{"formula": "monoclinic TaNbC2", "sg": "Cm, monoclinic", "xc": "DFT (PBEsol)", "a-axis lattice constant [angstrom]": 16.33, "unit-cell parameter b [angstrom]": 3.141, "lattice constant c [angstrom]": 5.446, "mass per unit volume [g cm⁻³]": 11.26, "average nearest-neighbor distance [angstrom]": 2.213, "interaxial angle β in the conventional cell [°]": 109.4}
{"formula": "hexagonal Ca3Ni3Cu5Sn4", "sg": "P6_3mc, hexagonal", "xc": "DFT (PBE)", "a-axis lattice constant [angstrom]": 9.150, "lattice constant c [angstrom]": 7.574}
{"formula": "NiAs-type manganese selenide", "xc": "DFT (PBEsol)", "largest local spin magnetic moment μ_spin [Bohr magnetons]": 3.917}
{"formula": "hcp lithium", "sg": "P6_3/mmc, hexagonal", "xc": "DFT (LDA)", "average volume per atom [Å³/atom]": 19, "experiment": "volume 21.34 Å³/atom (78 K, diffraction)"}
{"formula": "tetragonal Tl2In2IClBr2", "sg": "P4mm, tetragonal", "case": "[110] axis strained uniaxially by -1.2%", "xc": "HSE06@PBE", "computed minimum direct band gap [eV]": 2.069}
{"formula": "Pt2GeSi", "sg": "P21/m", "xc": "DFT (PBE)", "D(E) averaged from about 0.2 eV below to about 0.2 eV above EF [states/eV per atom]": 0.261, "shear modulus (VRH average) [GPa]": 61.42, "E_VRH [GPa]": 162.5}
{"formula": "hexagonal WMoS4", "sg": "P-6m2, hexagonal", "case": "-1% biaxial strain parallel to (0001)", "xc": "PET-OMat-S+D3(BJ) (machine-learned potential)", "frequency of the lowest Γ-point optical mode (negative values denote imaginary frequencies) [cm^-1]": 25.24}
{"formula": "tetragonal Cu2FCl", "sg": "P4/mmm, tetragonal", "case": "P = 2 GPa", "xc": "PBE+U", "average volume per atom [Å³/atom]": 14}
{"formula": "tetragonal TaCoNiSi2", "sg": "I-4m2, tetragonal", "xc": "r²SCAN+rVV10", "E_f [eV atom⁻¹]": -0.5}
{"formula": "rhombohedral LiNO3 (lithium nitrate)", "sg": "R-3c, rhombohedral", "xc": "DFT (PBE)", "static dielectric constant ε0": 8}
{"formula": "Al (aluminum)", "xc": "PET-OMat-S (machine-learned potential)", "average volume per atom [Å³/atom]": 16, "experiment": "volume 16.41 Å³/atom (diffraction)"}
{"formula": "tetragonal Cs2Pb2Cl3Br3", "sg": "P-4m2, tetragonal", "xc": "PBE+D3", "average electron effective mass [m₀]": 0.22}
{"formula": "trigonal SnO2 (tin dioxide)", "sg": "P3_121, trigonal", "case": "-0.5% biaxial strain parallel to (10-10)", "xc": "PBE0", "remark": "doubtful: it includes the strain energy of another functional's geometry", "elastic strain energy [meV per atom]": -0.229}
{"formula": "anatase titanium dioxide", "sg": "I4_1/amd, tetragonal", "case": "-1% biaxial strain parallel to (100)", "xc": "GFN1-xTB (tight binding)", "average volume per atom [Å³/atom]": 10, "experiment": "unstrained TiO2 (I41/amd): volume 11.35 Å³/atom (298 K, diffraction)"}
{"formula": "Fe4C", "sg": "P-43m", "xc": "AM05", "computed energy band gap [eV]": 0.0}
{"formula": "InGaNAs", "sg": "Pmm2", "case": "-2% biaxial strain in the (100) plane", "xc": "DFT (PBEsol)", "a-axis lattice constant [angstrom]": 3.629, "unit-cell parameter b [angstrom]": 3.776, "lattice constant c [angstrom]": 5.344, "mass per unit volume [g cm⁻³]": 6.201, "average nearest-neighbor distance [angstrom]": 2.171, "shortest N–X distance (X in the first shell) [angstrom]": 2.055}
{"formula": "orthorhombic SrPdGa3", "sg": "Cmcm, orthorhombic", "case": "[100] axis strained uniaxially by +2%", "xc": "DFT (r2SCAN)", "D(E) averaged from about 0.2 eV below to about 0.2 eV above EF [states/eV per atom]": 0.276, "elastic strain energy [meV per atom]": 2.188, "axial stress under uniaxial loading (tensile positive) [GPa]": 1.652}
{"formula": "Cd5ZnS5Se", "sg": "P3m1", "xc": "Stillinger-Weber (force field)", "frequency of the lowest Γ-point optical mode (negative values denote imaginary frequencies) [cm^-1]": 42.31}
{"formula": "trigonal VSnTe4", "sg": "P3m1, trigonal", "xc": "PBE+D3(BJ)", "E_f [eV atom⁻¹]": -0.1}
{"formula": "monoclinic TaVNb2O10", "sg": "Cm, monoclinic", "case": "P = 2.5 GPa", "xc": "DFT (r2SCAN)", "mass per unit volume [g cm⁻³]": 5.297, "average nearest-neighbor distance [angstrom]": 1.846, "dilatation ΔV/V [%]": -2.570}
{"formula": "hexagonal La2O3", "sg": "P-3m1", "case": "-2% uniaxial strain along [0001]", "xc": "DFT (PBE)", "a-axis lattice constant [angstrom]": 3.958, "lattice constant c [angstrom]": 6.059, "mass per unit volume [g cm⁻³]": 6.583, "average nearest-neighbor distance [angstrom]": 2.445, "shortest La–X distance (X in the first shell) [angstrom]": 2.375, "largest La–ligand distance in the first coordination shell [angstrom]": 2.728, "experiment": "unstrained La2O3 (P-3m1): density 6.51 g/cm³ (approximate); unstrained La2O3 (hexagonal, P-3m1): a = 3.937, c = 6.13 Å"}
{"formula": "α-quartz germanium dioxide", "xc": "hybrid DFT (HSE06)", "computed minimum direct band gap [eV]": 5.550, "experiment": "band gap 6.6 eV (hexagonal, quartz type)"}
{"formula": "IrAl2", "sg": "P4/mmm", "case": "+1% uniaxial strain along [110]", "xc": "MACE-MPA-0 (machine-learned potential)", "frequency of the lowest Γ-point optical mode (negative values denote imaginary frequencies) [cm^-1]": 159.9}
{"formula": "AlBP2", "sg": "P-3m1", "xc": "DFT (r2SCAN)", "D(E) averaged from about 0.2 eV below to about 0.2 eV above EF [states/eV per atom]": 0.299}
{"formula": "trigonal Ir3Co7", "sg": "P3m1, trigonal", "case": "+0.5% biaxial strain parallel to (0001)", "xc": "DFT (PBEsol)", "average volume per atom [Å³/atom]": 12}
{"formula": "InN (indium nitride)", "case": "under +1.2% shear between [0001] and [1-100]", "xc": "PET-OMat-S+D3(BJ) (machine-learned potential)", "frequency of the lowest Γ-point optical mode (negative values denote imaginary frequencies) [cm^-1]": 87.72}
{"formula": "NbMoS4", "case": "sheet, -1% biaxial strain in its plane", "xc": "DFT (LDA)", "vacuum work function [eV]": 6.2}
{"formula": "cubic CsKMnH6", "sg": "F-43m, cubic", "xc": "PET-OMat-S+D3(BJ) (machine-learned potential)", "remark": "without LO-TO splitting", "highest Γ-point phonon frequency [cm^-1]": 1701}
{"formula": "monoclinic MgMnO2", "sg": "Cm, monoclinic", "xc": "PET-OMat-S (machine-learned potential)", "shear modulus (VRH average) [GPa]": 36.67, "E_VRH [GPa]": 98.78, "ω_max(Γ) of the simulation cell [cm^-1]": 506.6, "Poisson's ratio (Voigt–Reuss–Hill average)": 0.347, "longitudinal sound velocity vl (polycrystalline) [km s⁻¹]": 6.697, "transverse sound velocity vt of the polycrystalline aggregate [km s⁻¹]": 3.243}
{"formula": "WC-type vanadium nitride", "case": "[1-100] axis strained uniaxially by +3%", "xc": "GFN1-xTB (tight binding)", "elastic strain energy [meV per atom]": 6.735, "axial stress under uniaxial loading (tensile positive) [GPa]": 7.827}
{"formula": "orthorhombic Mg2CrPO6", "sg": "Cmcm, orthorhombic", "xc": "PBE+U", "average volume per atom [Å³/atom]": 13}
{"formula": "TaVSe5", "sg": "I4mm", "case": "at 3 GPa", "xc": "DFT (PBE)", "average volume per atom [Å³/atom]": 35}